First-principles data

[DFT-PBEsol] B19 VPt, P = 2.5 GPa: V/N = 13.7 Å^3/atom [experiment: VPt (P4/mmm) at ambient pressure: volume 14.08 Å³/atom (diffraction)]
[DFT-PBEsol] Mg2CuScS4 [Amm2, orthorhombic]: V/N = 21.5 Å^3/atom
[GAM] BaSnCl4 [P4/mmm, tetragonal]: V/N = 31.7 Å^3/atom
[DFT-HSE06] Mo2IrO6 [P-3m1, trigonal] (remark: not the ground state): V/N = 9.8 Å^3/atom